Simulation summary

Within PET-OMat-S (machine-learned potential), CuNi3Sn2Bi (Cm, no. 8) (uniaxially strained by -2% along [001]) is found to have a volume of 17.5 Å³/atom.
Within DFT (PBE), ordered Ca0.5Sr0.5ZrO3 (P4/mmm, no. 123) (remark: doubtful) is found to have a mh* (harmonic average over directions) of 1.299 m₀.
Within DFT (PBEsol), GeSn2 (P-3m1, no. 164) (at 1.5 gigapascals) is found to have a density of states within about 0.2 eV of the Fermi energy of 0.102 states/eV per atom.
c-ZrO2 was studied in PET-OMat-S (machine-learned potential), where its volume equals 11.2 Å³/atom. In the lab, it shows a volume of 10.99 Å³/atom (diffraction).